* Sc2SiGe (Amm2): LDA DOS near E$_F$ (about ±0.2 eV) 0.530 states/eV per atom, mean carrier speed at the Fermi energy 4.216 10⁵ m/s
* Ti2VSi2 (P4/mbm), +1% uniaxial strain along [110], other dimensions held: HSE06 DOS near E$_F$ (about ±0.2 eV) 0.360 states/eV per atom, total energy per atom referenced to zero strain 1.545 meV/atom, uniaxial stress (tension positive) 3.414 GPa
* SnPt$_2$Rh (No. 123), ε_[110] = +2.4%, uniaxial: r2SCAN-L DOS near E$_F$ (about ±0.2 eV) 0.690 states/eV per atom, mean carrier speed at the Fermi energy 2.811 10⁵ m/s
* IrCoV$_2$La (No. 63), in the LaTi$_2$CoIr lattice: r²SCAN DOS near E$_F$ (about ±0.2 eV) 0.799 states/eV per atom
* Co8N (Fm-3m), +1.5% shear strain between [001] and [110]: LDA DOS near E$_F$ (about ±0.2 eV) 1.222 states/eV per atom, spin polarisation near the Fermi level -52.58 %, highest spin moment of any atom 1.824 Bohr magnetons
* MnP-type PtGe (No. 62), under biaxial strain of +0.75% in the (100) plane: LDA DOS near E$_F$ (about ±0.2 eV) 0.273 states/eV per atom
* Zr2TaSiC4 (P3m1): v2-sregTM DOS near E$_F$ (about ±0.2 eV) 0.402 states/eV per atom
* Al4NP2Sb (P3m1): MS-PBEl DOS near E$_F$ (about ±0.2 eV) 0.085 states/eV per atom
* PdRhSc$_2$ (No. 225): HSE06 DOS near E$_F$ (about ±0.2 eV) 0.472 states/eV per atom, mean carrier speed at the Fermi energy 6.923 10⁵ m/s
* In$_4$AsP$_3$ (No. 221), ε_[110] = -2%, uniaxial: r²SCAN DOS near E$_F$ (about ±0.2 eV) 0.540 states/eV per atom, total energy per atom referenced to zero strain 2.596 meV/atom, uniaxial stress (tension positive) -2.000 GPa
* InB2AsSb2 (P3m1): PBEsol DOS near E$_F$ (about ±0.2 eV) 0.309 states/eV per atom, elastic stiffness coefficient c$_{11}$ 142.9 GPa, elastic stiffness coefficient c$_{12}$ 46.81 GPa, elastic stiffness coefficient c$_{13}$ 24.78 GPa, elastic stiffness coefficient c$_{33}$ 82.98 GPa, elastic stiffness coefficient c$_{44}$ -3.87 GPa
* LaScNi2Sn2 (P-3m1), at 1 GPa: HSE06 DOS near E$_F$ (about ±0.2 eV) 0.312 states/eV per atom
* Pt2NiAl3 (R3m), +1% biaxial strain in the (11-20) plane, other dimensions held: HSE06 DOS near E$_F$ (about ±0.2 eV) 0.358 states/eV per atom, total energy per atom referenced to zero strain 3.089 meV/atom, average in-plane stress (tensile positive) 2.964 GPa
* ZrTe2 (R-3m), -1.2% uniaxial strain along [11-20]: HSEsol+SOC DOS near E$_F$ (about ±0.2 eV) 0.193 states/eV per atom, mean carrier speed at the Fermi energy 4.939 10⁵ m/s
* Ir$_2$SrGe$_2$ (No. 139): BLYP DOS near E$_F$ (about ±0.2 eV) 0.262 states/eV per atom
* Pd$_2$WV (No. 65): r²SCAN DOS near E$_F$ (about ±0.2 eV) 0.842 states/eV per atom, mean carrier speed at the Fermi energy 3.674 10⁵ m/s, direction-averaged ω$_p$ 5.544 eV, directionally averaged resistivity–mean free path product 8.255 10⁻¹⁶ Ω m²
* Ni$_5$Pt (No. 187), under biaxial strain of +0.75% in the (0001) plane: HSE06 DOS near E$_F$ (about ±0.2 eV) 0.255 states/eV per atom, spin polarisation near the Fermi level 0.87 %, highest spin moment of any atom 1.329 Bohr magnetons
* NbW$_2$B$_2$ (No. 127): MS1 DOS near E$_F$ (about ±0.2 eV) 0.485 states/eV per atom
* SnMoW (No. 139): optB88-vdW DOS near E$_F$ (about ±0.2 eV) 0.348 states/eV per atom
* PtTe (No. 166), under biaxial strain of -1.6% in the (0001) plane: rVV10 DOS near E$_F$ (about ±0.2 eV) 0.508 states/eV per atom, mean carrier speed at the Fermi energy 7.360 10⁵ m/s, total energy per atom referenced to zero strain 5.199 meV/atom, average in-plane stress (tensile positive) -2.123 GPa
* AgBa$_4$As (No. 10): LDA DOS near E$_F$ (about ±0.2 eV) 1.078 states/eV per atom
* Cu$_2$SrMg (No. 194), in the MgLaCu$_2$ lattice: MS-B86bl DOS near E$_F$ (about ±0.2 eV) 0.455 states/eV per atom
* Ga$_2$In$_2$SbAs$_3$ (No. 156): LDA DOS near E$_F$ (about ±0.2 eV) 0.032 states/eV per atom
* V$_3$C$_2$N (No. 71), (001) plane strained biaxially by +1.5%, remaining dimensions unchanged: rVV10 DOS near E$_F$ (about ±0.2 eV) 0.671 states/eV per atom
* bcc Ta, ε_[111] = -1.2%, uniaxial: r2SCAN+SOC DOS near E$_F$ (about ±0.2 eV) 1.307 states/eV per atom, mean carrier speed at the Fermi energy 5.936 10⁵ m/s, direction-averaged ω$_p$ 8.722 eV, ω$_p$ (basal plane) 8.711 eV, bare c-axis plasma frequency ω$_p$,c 8.744 eV, directionally averaged resistivity–mean free path product 4.344 10⁻¹⁶ Ω m² [observed: unstrained Ta (Im-3m): plasma energy 7.2 eV (295 K, Drude fit), plasma energy 6.2 eV]
* LaSc (No. 164): LDA (VWN) DOS near E$_F$ (about ±0.2 eV) 1.744 states/eV per atom, mean carrier speed at the Fermi energy 1.882 10⁵ m/s
* Ta5Cr (P-3m1): PBEsol DOS near E$_F$ (about ±0.2 eV) 1.168 states/eV per atom, G$_{VRH}$ 64.48 GPa, Young's modulus (Voigt–Reuss–Hill average) 175.5 GPa, elastic stiffness coefficient c$_{11}$ 292.3 GPa, elastic stiffness coefficient c$_{12}$ 176.4 GPa, elastic stiffness coefficient c$_{13}$ 166.7 GPa
* CuNi$_4$W (No. 216): HSE06 DOS near E$_F$ (about ±0.2 eV) 0.690 states/eV per atom
* ZrSi (No. 221): optPBE-vdW DOS near E$_F$ (about ±0.2 eV) 1.479 states/eV per atom, mean carrier speed at the Fermi energy 3.103 10⁵ m/s, relative total energy (Cmcm phase taken as zero) 573.7 meV/atom
* PbGe$_3$Si (No. 44), ε_[010] = -3%, uniaxial: PBEsol DOS near E$_F$ (about ±0.2 eV) 0.133 states/eV per atom, total energy per atom referenced to zero strain 4.826 meV/atom, uniaxial stress (tension positive) -2.006 GPa
* AlScYIn (No. 216): WC DOS near E$_F$ (about ±0.2 eV) 0.512 states/eV per atom, mean carrier speed at the Fermi energy 3.382 10⁵ m/s
* SrRhCl6 (R-3m): AM05 DOS near E$_F$ (about ±0.2 eV) 0.821 states/eV per atom, spin polarisation near the Fermi level -68.96 %, highest spin moment of any atom 0.549 Bohr magnetons